DFT results

Measurements on Si0.5Ge0.5 (diamond-type random alloy, Fd-3m) find a highest zone-centre phonon of 490 cm⁻¹ (film, 300 K, Raman scattering). Calculations on zinc-blende SiGe (F-43m) (+0.75% biaxial strain in the (001) plane) with GFN1-xTB (tight binding) (remark: without LO-TO splitting) yield a maximum zone-center phonon frequency (no LO-TO splitting) of 328 cm⁻¹.
Calculations on ZnSnO3 (P2/c) (-3% biaxial strain in the (001) plane) with MACE-MPA-0+D3(BJ) (machine-learned potential) (remark: without LO-TO splitting) yield a maximum zone-center phonon frequency (no LO-TO splitting) of 648 cm⁻¹.
Experimentally, MoSSe (Janus 2H-type monolayer, P3m1) has a highest zone-centre phonon of 441 cm⁻¹ (monolayer, 298 K, Raman). With PBE+D3(BJ), we obtain for MoSSe (P63mc) (+2.4% biaxial strain in the (0001) plane) (remark: without LO-TO splitting) a maximum zone-center phonon frequency (no LO-TO splitting) of 428 cm⁻¹.
Calculations on Cu2GaAlTe4 (I-4) with PET-MAD-S 1.6 (machine-learned potential) (remark: without LO-TO splitting) yield a maximum zone-center phonon frequency (no LO-TO splitting) of 296 cm⁻¹.
Calculations on Hf2TaNb2C5 (C2/m, monoclinic) with PET-OMat-S (machine-learned potential) (remark: without LO-TO splitting) yield a maximum zone-center phonon frequency (no LO-TO splitting) of 665 cm⁻¹.
With PBE+D3(BJ), we obtain for Cd2SeTe (R3m, rhombohedral) (under biaxial strain of -1% in the (0001) plane) (remark: without LO-TO splitting) a maximum zone-center phonon frequency (no LO-TO splitting) of 179 cm⁻¹.
Calculations on AlScSi2O7 (C2, monoclinic) with SevenNet-0 (machine-learned potential) (remark: without LO-TO splitting) yield a maximum zone-center phonon frequency (no LO-TO splitting) of 1066 cm⁻¹.
Calculations on Pt2GeSi (P4/mmm, tetragonal) with DFT (PBE) (remark: without LO-TO splitting) yield a maximum zone-center phonon frequency (no LO-TO splitting) of 167 cm⁻¹.
Calculations on Ba2PbSnO6 (P4/mmm) with SevenNet-l3i5 (machine-learned potential) (remark: without LO-TO splitting) yield a maximum zone-center phonon frequency (no LO-TO splitting) of 593 cm⁻¹.
Calculations on BaSrHfPbO6 (Pmm2, orthorhombic) with DFT (PBEsol) (remark: without LO-TO splitting) yield a maximum zone-center phonon frequency (no LO-TO splitting) of 756 cm⁻¹.
With DFT (PBE), we obtain for Cu2HN (R3m, rhombohedral) (remark: without LO-TO splitting) a maximum zone-center phonon frequency (no LO-TO splitting) of 2853 cm⁻¹.
Calculations on rock salt stannous sulfide (under biaxial strain of -1% in the (001) plane) with DFT (PBEsol) (remark: without LO-TO splitting) yield a maximum zone-center phonon frequency (no LO-TO splitting) of 64 cm⁻¹.
With PET-OMAD-S+D3(BJ) (machine-learned potential), we obtain for Ga3AlAs3Sb (Amm2, orthorhombic) (remark: without LO-TO splitting) a maximum zone-center phonon frequency (no LO-TO splitting) of 341 cm⁻¹.
Calculations on InGaAs2 (P3m1, trigonal) with MACE-MPA-0+D3(BJ) (machine-learned potential) (remark: without LO-TO splitting) yield a maximum zone-center phonon frequency (no LO-TO splitting) of 247 cm⁻¹.
With DFT (PBE), we obtain for SrPtSb (P-6m2, hexagonal) (under biaxial strain of +0.75% in the (0001) plane) (remark: without LO-TO splitting) a maximum zone-center phonon frequency (no LO-TO splitting) of 174 cm⁻¹.
With DFT (PBEsol), we obtain for Mg2TiGeO6 (R3, rhombohedral) (remark: without LO-TO splitting) a maximum zone-center phonon frequency (no LO-TO splitting) of 694 cm⁻¹.
Experiment gives KNbO3 (Pm-3m) a highest zone-centre phonon of 826 cm⁻¹ (cubic, 710 K, LO3 mode, IR reflectance). Calculations on cubic perovskite potassium metaniobate with DFT-LDA (remark: without LO-TO splitting) yield a maximum zone-center phonon frequency (no LO-TO splitting) of 528 cm⁻¹.
In experiments on unstrained GaSb (zinc blende, F-43m), the highest zone-centre phonon is 225.6 cm⁻¹ (Raman scattering). Calculations on wurtzite GaSb (P63mc) (+2.4% uniaxial strain along [11-20], other dimensions held) with DFT (PBEsol) (remark: without LO-TO splitting) yield a maximum zone-center phonon frequency (no LO-TO splitting) of 215 cm⁻¹.
Calculations on LaY2LuO6 (P3m1, trigonal) with MACE-MPA-0 (machine-learned potential) (remark: without LO-TO splitting) yield a maximum zone-center phonon frequency (no LO-TO splitting) of 555 cm⁻¹.
Calculations on Ta2VP3 (P-6) with PET-OMat-S (machine-learned potential) (remark: without LO-TO splitting) yield a maximum zone-center phonon frequency (no LO-TO splitting) of 409 cm⁻¹.
With MACE-MPA-0 (machine-learned potential), we obtain for InGaAlSb3 (Cm) (remark: without LO-TO splitting) a maximum zone-center phonon frequency (no LO-TO splitting) of 286 cm⁻¹.
Calculations on Co2PtPdSi4 (Pm, monoclinic) with PET-OMat-S (machine-learned potential) (remark: without LO-TO splitting) yield a maximum zone-center phonon frequency (no LO-TO splitting) of 409 cm⁻¹.
Calculations on LaAl2BO6 (R32, rhombohedral) with MACE-MPA-0 (machine-learned potential) (remark: without LO-TO splitting) yield a maximum zone-center phonon frequency (no LO-TO splitting) of 890 cm⁻¹.
Calculations on zinc silicon nitride (P3m1, trigonal) with DFT-LDA (remark: without LO-TO splitting) yield a maximum zone-center phonon frequency (no LO-TO splitting) of 1018 cm⁻¹.